First-principles data

At the MACE-MPA-0 (machine-learned potential) level, ordered Mg0.5Zn0.5O [P-4m2] shows an energy of formation of -2.17 eV per atom. As measured, KBr (Fm-3m) has a highest zone-centre phonon of 115 cm⁻¹ (film, far-infrared transmission). According to DFT (PBE), rock-salt KBr [Fm-3m] (remark: without LO-TO splitting) has a top optical phonon of 101 cm⁻¹. At the AM05 level, LiAg2Ge [Fm-3m] (on the lattice of LiCu2Ge) shows a density of states within about 0.2 eV of the Fermi level of 0.194 states/eV per atom and a mean Fermi velocity of 12.76 10⁵ m/s. According to HSE06@PBE, Al3AsSb2 [P3m1] (uniaxial [0001] strain of +1.5%) has a theoretical band gap of 1.02 eV.